{"formula": "VMoN2", "sg": "P-6m2", "xc": "DFT-PBEsol", "N(E) within ~0.2 eV of EF [states/eV per atom]": 0.484, "mean Fermi speed [10⁵ m/s]": 4.167}
{"formula": "NaGe2", "sg": "P-3m1", "case": "same cell size and shape as SrGe2", "xc": "DFT-PBEsol", "nearest-neighbor distance averaged over all atoms [Å]": 2.739, "average of the 6 shortest interatomic distances from the Na site [Å]": 3.172}
{"formula": "stannite-type CuZn2GaS4", "case": "ε_[001] = -1%, uniaxial", "xc": "DFT-PBEsol", "calculated bandgap energy [eV]": 1.28}
{"formula": "AuCo4In3", "sg": "P-6m2", "case": "P = 2.5 GPa", "xc": "DFT-r2SCAN", "N(E) within ~0.2 eV of EF [states/eV per atom]": 0.854, "electron spin polarization in an energy window around EF [%]": -63.91, "maximum local spin moment [Bohr magnetons]": 2.107}
{"formula": "Al2NP", "sg": "P3m1", "case": "at 6 GPa", "xc": "PET-OMAD-S (machine-learned potential)", "mean atomic volume [Å^3/atom]": 14.2}
{"formula": "TaGeSi", "sg": "I4mm", "xc": "DFT-PBE", "calculated density [g/cm3]": 9.973, "nearest-neighbor distance averaged over all atoms [Å]": 2.735, "unit-cell edge length a [Å]": 3.345, "c lattice constant [Å]": 8.386, "average of the 10 shortest interatomic distances from the Ta site [Å]": 2.755}
{"formula": "Sr4Fe3F14", "sg": "P-62m", "xc": "PBE+U", "total magnetic moment per atom [μ_B/atom]": 0.57}
{"formula": "La2FeAlO6", "sg": "C2/m", "xc": "DFT-PBE", "formation energy from the elements [eV per atom]": -2.78}
{"formula": "Cs2LiVO4", "sg": "Cmc2_1", "case": "-1% (001) biaxial strain", "xc": "SevenNet-l3i5 (machine-learned potential)", "mean atomic volume [Å^3/atom]": 19.7, "experimental value": "unstrained Cs2LiVO4 (Cmc21): volume 19.02 Å³/atom (diffraction)"}
{"formula": "Cd2V2O7", "sg": "Fd-3m", "xc": "DFT-PBEsol", "frequency of the lowest Γ-point optical mode (negative values denote imaginary frequencies) [cm-1]": -377.9, "direction-averaged optical dielectric constant": 12.11, "polarization-averaged long-wavelength refractive index": 3.479, "birefringence (ne − no)": 0.000}
{"formula": "RuTiS4", "sg": "Cmmm", "xc": "DFT-PBE", "N(E) within ~0.2 eV of EF [states/eV per atom]": 0.620}
{"formula": "A15 V3Ge", "sg": "Pm-3n", "xc": "r2SCAN+rVV10", "N(E) within ~0.2 eV of EF [states/eV per atom]": 1.410}
{"formula": "BaSiN2", "sg": "R3m", "xc": "PBE+D3(BJ)", "reciprocal of the direction-averaged inverse hole effective mass [m0]": 1.721}
{"formula": "TaHfC", "sg": "P3m1", "xc": "DFT-PBEsol", "N(E) within ~0.2 eV of EF [states/eV per atom]": 0.931, "mean Fermi speed [10⁵ m/s]": 3.030}
{"formula": "Ba2SrZr3O9", "sg": "P4/mmm", "xc": "rigid-ion Morse (force field)", "G_Hill [GPa]": 102.5, "Hill-averaged Young's modulus [GPa]": 258.5, "Hill-averaged Poisson ratio": 0.262, "longitudinal sound velocity vl (polycrystalline) [km s⁻¹]": 7.336, "transverse wave speed cT in a polycrystalline solid [km s⁻¹]": 4.169, "Debye temperature derived from elastic moduli [K]": 563.9}
{"formula": "CdCuO2", "sg": "P3m1", "xc": "RPBE+D3", "total magnetic moment per atom [μ_B/atom]": 0.17}
{"formula": "Li2S", "sg": "Fm-3m", "case": "P = 4 GPa", "xc": "GW (G0W0@PBE)", "calculated lowest direct band-gap energy E_dir [eV]": 6.397}
{"formula": "ZrMoN2", "sg": "P4/mmm", "xc": "DFT (LDA)", "formation energy from the elements [eV per atom]": -1.33}
{"formula": "ordered Hf0.25Ti0.25Zr0.5O2", "sg": "I-42m", "case": "(001) in-plane biaxial strain of +2.25%, no out-of-plane cell relaxation", "xc": "DFT-r2SCAN", "elastic strain energy [meV/atom]": 19.47, "average of the two in-plane principal stresses (tension taken as positive) [GPa]": 12.01}
{"formula": "MgCdSn2O6", "sg": "R3", "xc": "DFT-PBEsol", "unit-cell edge length a [Å]": 5.398, "c lattice constant [Å]": 14.43, "calculated density [g/cm3]": 6.434, "nearest-neighbor distance averaged over all atoms [Å]": 2.071, "smallest first-neighbour distance of tin [Å]": 2.048, "d_max from Sn to its first coordination shell [Å]": 2.131}
{"formula": "YNiAl3", "sg": "Pnma", "xc": "DFT-PBE", "calculated E_CBM − E_VBM over the mesh k-points only (may exceed the true Eg, taken as 0 if below 0.1 eV) [eV]": 0.00}
{"formula": "TlSbSeTe", "sg": "Pmm2", "case": "same cell size and shape as TlSbSTe", "xc": "rVV10", "nearest-neighbor distance averaged over all atoms [Å]": 3.058, "average of the 6 shortest interatomic distances from the Se site [Å]": 3.065}
{"formula": "VSnS2Se2", "sg": "P3m1", "case": "+1.6% (0001) biaxial strain", "xc": "rev-vdW-DF2", "calculated bandgap energy [eV]": 0.00}
{"formula": "LiAuS", "sg": "Fddd", "case": "+2% (100) biaxial strain", "xc": "HSE06@PBE", "calculated bandgap energy [eV]": 2.13}
{"formula": "InAsS4", "case": "sheet", "xc": "revPBE", "remark": "doubtful: the average over energy may be far from the value at the Fermi level itself, and can even change the other way", "N(E) within ~0.2 eV of EF [states/eV per atom]": 0.402}
{"formula": "HfGeO4", "sg": "I-4m2", "case": "on the lattice of HfTiO4", "xc": "PET-OMat-S (machine-learned potential)", "elastic constant C44 [GPa]": 52.64, "Hill-averaged Poisson ratio": 0.324, "longitudinal sound velocity vl (polycrystalline) [km s⁻¹]": 5.860, "transverse wave speed cT in a polycrystalline solid [km s⁻¹]": 2.992, "Debye temperature derived from elastic moduli [K]": 425.1}
{"formula": "WZ GaAs", "case": "P = 0.5 GPa", "xc": "PBE0", "calculated bandgap energy [eV]": 1.50, "experimental value": "GaAs (phase not stated) at ambient pressure: band gap 1.43 eV (E0 gap)"}
{"formula": "MoP", "sg": "P-6m2", "case": "-1.2% biaxial strain in the (0001) plane", "xc": "DFT-PBE", "frequency of the lowest Γ-point optical mode (negative values denote imaginary frequencies) [cm-1]": 402.0}
{"formula": "Mg7Ta", "sg": "Fm-3m", "xc": "DFT-PBE", "mean atomic volume [Å^3/atom]": 21.1}
{"formula": "W3NbS7Se", "sg": "P3m1", "case": "-1% (0001) biaxial strain", "xc": "PBE+D3(BJ)", "calculated bandgap energy [eV]": 0.00}
{"formula": "Li2CuTeS3I", "sg": "Cm", "xc": "DFT-PBE", "mean atomic volume [Å^3/atom]": 24.2}
{"formula": "Li3Cu3PAs", "sg": "P3m1", "xc": "PET-OMat-S (machine-learned potential)", "mean atomic volume [Å^3/atom]": 13.8}